Calculated properties

[MACE-MPA-0 (machine-learned potential)] Mg2TiB6 [No. 12] (remark: without LO-TO splitting): ω_max(Γ) = 758 1/cm
[PET-OMat-S (machine-learned potential)] Y2Sc5AlN8 [C222] (remark: without LO-TO splitting): ω_max(Γ) = 689 1/cm
[hybrid DFT (HSE06)] SrPbSnTiO6 [No. 82], (100) biaxial strain, ε = -1.5%: computed VBM–CBM gap = 4.29 eV
[DFT-PBE] Mo2SeS3, two-dimensional (2D) nanosheet (remark: doubtful): harmonic mean of the directional hole effective masses = 0.592 m₀
[PET-OMat-S (machine-learned potential)] WPt2Si3 [Pmc21]: wavenumber of the lowest-lying optical phonon at the Brillouin zone centre (negative if imaginary) = 46.44 1/cm
[DFT (LDA)] magnesium orthogermanate [No. 227], (110) biaxial strain, ε = +2%: me* = 0.31 m₀
[DFT-PBEsol] Ta6GeSi [Pm-3], +0.5% biaxial strain in the (110) plane: mass density = 14.86 g cm⁻³, mean nearest-neighbour distance = 2.604 Å, shortest Ge–neighbor distance in the first coordination shell = 2.843 Å, maximum first-shell bond length around germanium = 2.862 Å, relative change in the (110) interplanar spacing = -0.504 %
[DFT-PBE] ScMn5Sn2C2 [No. 139], (110) biaxial strain, ε = -0.75%: average volume per atom = 14.1 Å3/atom
[r2SCAN+rVV10] SnTiS2Se2 [No. 156] (remark: without LO-TO splitting): ω_max(Γ) = 347 1/cm
[DFT (r2SCAN)] Pb3STe2 [I4/mmm], +1.6% biaxial strain in the (001) plane, other dimensions held: harmonic mean of the directional hole effective masses = 0.161 m₀, strain energy Es = 5.923 meV atom⁻¹, average in-plane stress (tensile positive) = 1.784 GPa
[PET-OMat-S (machine-learned potential)] Mg3CdN2I2 [No. 35]: average volume per atom = 23.0 Å3/atom
[optB88-vdW] Pt4S3Se5 [No. 156]: formation enthalpy = -0.43 eV/atom
[RPBE] Ti3Nb3Al2C4 [No. 164] (remark: doubtful: it includes the strain energy of another functional's geometry): formation enthalpy = -0.73 eV/atom
[DFT-PBE] MnPd [No. 166] (remark: not the ground state): mass density = 8.805 g cm⁻³, mean nearest-neighbour distance = 2.699 Å, unit-cell parameter a = 2.872 Å, unit cell dimension c = 12.78 Å, mean distance d_avg of the 12 nearest atoms from the Mn site = 2.786 Å
[B3LYP] BaSrO2 [No. 166], ordered P2/m structure: computed VBM–CBM gap = 4.28 eV
[DFT (LDA)] Pb4Se3Te [No. 99]: average volume per atom = 28.5 Å3/atom
[PBE+U] Rb2VFeF8 [No. 13]: computed k-mesh bandgap (can be wider than the actual bandgap, values under 0.1 eV given as 0) = 1.93 eV
[DFT (LDA)] InTaO2 [R-3m]: D(E) averaged from about 0.2 eV below to about 0.2 eV above EF = 0.441 states/eV per atom, average Fermi velocity = 6.061 10⁵ m/s
[LDA+U] spinel manganese dioxide, ferromagnetic configuration: largest single-site spin moment (m_max) = 3.116 μ_B; vs measured: MnO2 (rutile, P42/mnm): ordered moment = 2.34 μB (for Mn, neutron scattering)
[PET-OMat-S (machine-learned potential)] monoclinic LiYO2, (001) biaxial strain, ε = +1.2%: strain energy Es = 1.852 meV atom⁻¹, average in-plane stress (tensile positive) = 1.904 GPa
[DFT-PBE] HfNb3O8 [Immm]: unit-cell parameter a = 6.121 Å, b-axis length = 6.871 Å, unit cell dimension c = 6.970 Å, mass density = 6.630 g cm⁻³, mean nearest-neighbour distance = 2.052 Å
[hybrid DFT (HSE06)] SnZrO3 [No. 160], +1% biaxial strain in (0001), no Poisson relaxation: computed VBM–CBM gap = 3.71 eV
[RPBE] WNbMo2 [No. 44]: D(E) averaged from about 0.2 eV below to about 0.2 eV above EF = 0.473 states/eV per atom, average Fermi velocity = 7.268 10⁵ m/s
[WC] Al3P2As [No. 156]: wavenumber of the lowest-lying optical phonon at the Brillouin zone centre (negative if imaginary) = 74.91 1/cm
[DFT-PBE] Hf2Ti2CN3 [No. 25], (010) biaxial strain, ε = -1.5%: computed VBM–CBM gap = 0.00 eV
[DFT-PBEsol] Hf2ZrTiO8 [No. 111], (001) biaxial strain, ε = +1.5%: computed Eg^dir = 3.436 eV
[LAK] PdCo2RuGe2 [No. 187]: D(E) averaged from about 0.2 eV below to about 0.2 eV above EF = 1.009 states/eV per atom, spin polarization around the Fermi energy = -63.25 %, largest single-site spin moment (m_max) = 1.966 μ_B
[DFT (LDA)] CdHgAsI [P3m1] (remark: doubtful: it includes the strain energy of another functional's geometry): formation enthalpy = -0.25 eV/atom
[DFT-PBE] GaBP2 [No. 115], (001) biaxial strain, ε = -1%: computed Eg^dir = 0.754 eV
[optB88-vdW] YSc2In2N5 [No. 44], (001) biaxial strain, ε = +2%: computed VBM–CBM gap = 1.00 eV
[SevenNet-l3i5 (machine-learned potential)] Mo3Co [Cmmm]: bulk modulus = 256 GPa
[PET-MAD-S 1.6 (machine-learned potential)] NbGe [Fm-3m] (remark: without LO-TO splitting): ω_max(Γ) = 247 1/cm